According to LDA, HgGeSe (space group No. 11) (remark: doubtful: it includes the strain energy of another functional's geometry) has a formation energy per atom of -0.12 eV/atom.
According to r²SCAN, W6PtRh (space group P4/mmm) has a cell length a of 3.961 Å, a lattice constant c of 7.924 Å, a density of 18.71 g cm⁻³, a mean NN distance of 2.794 Å, a min. Pt–1NN distance of 2.801 Å and a longest Pt–neighbour distance in the first coordination sphere of 2.811 Å.
At the SCAN+rVV10 level, Ga2TeSe (space group P-6m2) shows a direction-averaged hole mass mh (harmonic mean) of 0.264 m0 and a ΔE vs. P63mc order of 0.677 meV atom⁻¹.
At the PET-OMAD-S (machine-learned potential) level, V3Au (space group No. 221) shows a formation energy per atom of 0.03 eV/atom.
Experiment gives C20H14N2 (P-1) at ambient pressure a volume of 9.23 Å³/atom (293 K, diffraction). At the PET-OMat-S+D3(BJ) (machine-learned potential) level, C20H14N2 (space group No. 2) (at p = 1 GPa) (remark: doubtful: it relaxed to a cell whose proportions differ from the given one's by over 8%) shows a mean atomic volume of 8.6 Å³ per atom.
At the GGA-PBEsol level, MoPt3Cu2 (space group No. 123) (+1% biaxial strain parallel to (001)) shows a mean atomic volume of 13.8 Å³ per atom.
At the EAM (force field) level, PdCoPt4 (space group No. 47) (remark: without LO-TO splitting) shows a highest optical phonon frequency at Γ of 213 1/cm.
According to SevenNet-l3i5 (machine-learned potential), Ti2MoRuN4 (space group P-6m2) has a mean atomic volume of 10.3 Å³ per atom.